Simulation summary

According to mBEEF, Ga5 Lu1 Ni1 in P4/mmm, no. 123 has a volume per atom of 16.5 Å^3/atom.
At the rev-vdW-DF2 level, Nb2 S1 Se9 Sn3 in P3m1, no. 156 shows a volume per atom of 24.0 Å^3/atom.
At the r²SCAN+D3(BJ) level, Freon 12 (CCl<sub>2</sub>F<sub>2</sub>) in Fdd2, no. 43 (at 4 GPa) shows a volume per atom of 15.5 Å^3/atom.
At the PET-OMAD-S (machine-learned potential) level, B3Sb2As in P3m1 shows a volume per atom of 16.4 Å^3/atom.
According to r²SCAN, ordered Hf<sub>0.5</sub>Ti<sub>0.5</sub>GeO<sub>4</sub> in Imm2, no. 44 has a volume per atom of 10.4 Å^3/atom.
According to PET-OMat-S (machine-learned potential), C4 V1 Zr4 in I4/m, no. 87 has a volume per atom of 13.6 Å^3/atom.
According to GGA-PBEsol, In3 Ru1 in P4<sub>2</sub>/mnm, no. 136 (-0.75% biaxial strain in the (110) plane) has a volume per atom of 21.8 Å^3/atom.
According to GGA-PBEsol, Cl3 Cs1 in R-3m, no. 166 has a volume per atom of 47.6 Å^3/atom.
According to rev-vdW-DF2, Bi2 Cd1 S4 in R-3m, no. 166 (-0.75% uniaxial strain along [1-100]) has a volume per atom of 24.4 Å^3/atom.
At the SCAN+rVV10 level, Pt4 Si5 V1 in P3m1, no. 156 shows a volume per atom of 15.6 Å^3/atom.
According to r²SCAN, Ba1 Bi1 O6 Sn1 Sr1 in F-43m, no. 216 has a volume per atom of 15.2 Å^3/atom.
At the r²SCAN level, Ga1 Rh1 Zr1 in P-6m2, no. 187 shows a volume per atom of 16.8 Å^3/atom.
According to GGA-PBEsol, Si1 W1 in P2<sub>1</sub>3, no. 198 (+3% uniaxial strain along [111]) has a volume per atom of 14.5 Å^3/atom.
At the PET-OMat-S (machine-learned potential) level, Fe1 Hf2 In1 in P4/mmm, no. 123 shows a volume per atom of 18.8 Å^3/atom.
According to PET-OMat-S (machine-learned potential), ψ-Au<sub>3</sub>In<sub>2</sub> has a volume per atom of 22.0 Å^3/atom.
At the TPSS level, B2 rhodium aluminide (-2% biaxial strain in the (110) plane) shows a volume per atom of 13.0 Å^3/atom.
According to r²SCAN, ordered Nb<sub>1.5</sub>Ta<sub>1.5</sub>HfC<sub>4</sub> in P2/m, no. 10 has a volume per atom of 11.5 Å^3/atom.
At the r²SCAN level, Cd5 S2 Se3 Sn1 Te1 in Cm, no. 8 shows a volume per atom of 23.6 Å^3/atom.
According to rev-vdW-DF2, Ag1 Te4 W2 in P3m1, no. 156 has a volume per atom of 24.7 Å^3/atom.
At the LDA+U level, Ni1 Se1 Te1 in P2<sub>1</sub>3, no. 198 shows a volume per atom of 17.6 Å^3/atom.
According to r²SCAN, CuAu-ordered copper indium disulfide in P-4m2, no. 115 (+1.6% biaxial strain in the (001) plane) has a volume per atom of 21.4 Å^3/atom. Experiment gives unstrained CuInS2 (I-42d) a volume of 21.04 Å³/atom (diffraction).
At the HSE level, Ca2 La1 O6 Ru1 in C2/m, no. 12 shows a volume per atom of 13.8 Å^3/atom.
At the vdW-DF-cx level, Cd1 Pb1 Sn2 Te4 in Cmmm, no. 65 shows a volume per atom of 31.3 Å^3/atom.
According to rVV10, tetradymite-type Bi<sub>2</sub>Se<sub>2</sub>Te has a volume per atom of 31.8 Å^3/atom. In experiments on it, the volume is 29.43 Å³/atom (diffraction).